Q: What does PBEsol give for Heusler InCu2Lu (+0.75% shear deformation between [110] and [001])?
A: The average nearest-neighbor distance is 2.779 angstrom, the shortest In–neighbor distance in the first coordination shell is 2.776 angstrom and the longest In bond length in the first coordination shell is 2.806 angstrom.

Experiment gives CdS (F-43m) a highest zone-centre phonon of 246 cm⁻¹ (film, 4.1 nm, 100 K, in situ resonant Raman).
Q: What does PBE give for zinc-blende CdS (F-43m) (remark: without LO-TO splitting)?
A: The maximum zone-center phonon frequency (no LO-TO splitting) is 216 cm-1.

Task: estimate the WC result for a 2D slab of PbSeO3.
Answer: E_vac − E_CBM 5.27 eV

Task: estimate the MACE-MPA-0 (machine-learned potential) result for TaBiBa2S6 (Fm-3m).
Answer: formation energy -1.19 eV/atom